- ordered Cs<sub>0.75</sub>Rb<sub>0.25</sub>I (Cmmm), at the lattice parameters of Cs<sub>3</sub>RbBr<sub>4</sub>: DD-r2SCANH computed minimum direct band gap 6.546 eV
- AgCu<sub>2</sub>PS<sub>4</sub> (I-42m): r2SCAN computed minimum direct band gap 1.690 eV
- InAl<sub>4</sub>P<sub>4</sub>As (R3m): r2SCAN computed minimum direct band gap 2.479 eV
- Hf<sub>3</sub>PbO<sub>8</sub> (Immm), biaxially strained by -3% in the (001) plane: HSE06 computed minimum direct band gap 3.534 eV
- SiSe2 (I-42d), on the lattice of SiS2: LC-ωPBE computed minimum direct band gap 6.987 eV
- ordered TlI<sub>0.5</sub>Cl<sub>0.5</sub> (Amm2), biaxially strained by -0.5% in the (001) plane: r2SCAN+rVV10 computed minimum direct band gap 2.151 eV
- BiSbSTe<sub>2</sub> (Cm), uniaxially strained by -1% along [010]: rVV10 computed minimum direct band gap 0.282 eV
- AgH<sub>2</sub>N (P-42<sub>1</sub>m): r2SCAN+D3(BJ) computed minimum direct band gap 0.363 eV
- PtN<sub>2</sub>O<sub>2</sub> (R-3m): rev-vdW-DF2 computed minimum direct band gap 2.147 eV
- Ge₅SSeTe₃ (Cm), +2% isotropic strain within the (001) plane: HSE06 computed minimum direct band gap 1.047 eV, strain-induced change in total energy 3.463 meV atom⁻¹, average in-plane normal stress (+ tensile, − compressive) 1.061 GPa
- Ag<sub>2</sub>HgSiSeTe<sub>3</sub> (Cm): HSE06 computed minimum direct band gap 0.863 eV
- CdZn<sub>3</sub>Se<sub>2</sub>Te<sub>2</sub> (P3m1): r2SCAN computed minimum direct band gap 0.430 eV
- Hg<sub>2</sub>CdSeTe<sub>2</sub> (Cm): TASK computed minimum direct band gap 0.395 eV
- Sr<sub>2</sub>Sc<sub>2</sub>O<sub>5</sub> (C2/m): M06-SX computed minimum direct band gap 5.402 eV
- CuAu-ordered CuAlS<sub>2</sub>: HSE06 computed minimum direct band gap 2.804 eV; vs experiment: CuAlS2 (chalcopyrite, I-42d): band gap 3.49 eV (300 K, direct, electroreflectance)
- Sr<sub>2</sub>SiGeO<sub>6</sub> (P2<sub>1</sub>), at the lattice parameters of Ba<sub>2</sub>SiGeO<sub>6</sub>: GW (G₀W₀@r2SCAN) computed minimum direct band gap 6.258 eV
- 1T-GeS<sub>2</sub> (P-3m1): LDA computed minimum direct band gap 1.122 eV
- Cu<sub>2</sub>ZnHfS<sub>4</sub> (I-42m), biaxially strained by +0.8% in the (001) plane: LDA computed minimum direct band gap 1.124 eV
- alpha-CaF<sub>2</sub>, under +2.25% shear between [001] and [110]: HSE06 computed minimum direct band gap 9.703 eV; vs experiment: unstrained CaF2 (Fm-3m): smallest direct gap 12.1 eV (far-UV reflectance)
- ordered CdS<sub>0.5</sub>Se<sub>0.5</sub> (R3m), biaxially strained by +3% in the (0001) plane: PBEsol+D3(BJ) computed minimum direct band gap 0.627 eV
- Ge<sub>4</sub>SnSSe<sub>4</sub> (R3m), uniaxially strained by +0.75% along [1-100]: r2SCAN computed minimum direct band gap 0.555 eV
- LiYOSe (R3m): HSE06 computed minimum direct band gap 3.010 eV
- Ba<sub>3</sub>TaN<sub>3</sub> (Cmcm): HSE12s computed minimum direct band gap 1.040 eV
- Ag<sub>2</sub>CdSnBr<sub>6</sub> (R3): HSE06 computed minimum direct band gap 3.338 eV
- ScSeF (C2/m): HSE06+D3(BJ) computed minimum direct band gap 2.567 eV, hole conductivity effective mass (directional harmonic mean) 0.656 m_e, Voigt–Reuss–Hill shear modulus 28.94 GPa, VRH Young's modulus 77.69 GPa, Poisson's ratio ν<sub>H</sub> in the Hill approximation 0.342
- Ta<sub>2</sub>Nb<sub>2</sub>AsN<sub>3</sub> (Pmm2), +1.6% (001) biaxial strain, out-of-plane dimension fixed: HSE06 computed minimum direct band gap 0.672 eV, strain-induced change in total energy 13.78 meV atom⁻¹, average in-plane normal stress (+ tensile, − compressive) 10.86 GPa
- Zn<sub>6</sub>TiO<sub>8</sub> (Fm-3m): MS0 computed minimum direct band gap 1.684 eV
- CuInAl3GaS8 (R3m): HSE06 computed minimum direct band gap 1.867 eV, hole conductivity effective mass (directional harmonic mean) 0.748 m_e
- Sr<sub>4</sub>BiTe<sub>2</sub>Br (I4/mmm): HSEsol computed minimum direct band gap 1.501 eV, hole conductivity effective mass (directional harmonic mean) 0.402 m_e
- 8H-SiC, P = 5 GPa: HSE06 computed minimum direct band gap 3.884 eV; vs experiment: SiC (3C, F-43m) at ambient pressure: smallest direct gap 6.0 eV (298 K)
- InTaO<sub>4</sub> (C2/m), uniaxially strained by -0.75% along [010]: HSE06 computed minimum direct band gap 5.753 eV, strain-induced change in total energy 0.590 meV atom⁻¹, uniaxial tensile stress (negative in compression) -1.786 GPa
- H<sub>3</sub>OCl (R3m): SCAN+rVV10 (remark: doubtful: it relaxed to a cell whose proportions differ from the given one's by over 8%) computed minimum direct band gap 5.981 eV